ScMgYSe$_{4}$ [Imma], gap: own, wavelength: 589, thickness: 500; r2SCAN with independent particles and r2SCAN's gap, where absorption reaches 1 per μm (remark: 0.60 eV above the gap); photon energy at which the absorption coefficient reaches 1 μm⁻¹: 2.23 eV
AcMg2InSe5 [Cmc21]; r2SCAN+rVV10; formation energy: -1.49 eV atom⁻¹
cobalt monoarsenide (CoAs) [Pnma]; DFT-PBE; calculated band gap E$_{g}$: 0.00 eV [experimental value: band gap 0 eV (a metal, no gap)]
TlAgS2 [I-42d]; DFT-HSE06; calculated band gap E$_{g}$: 0.39 eV [experimental value: TlAgS2 (phase not stated): band gap 1.1 eV]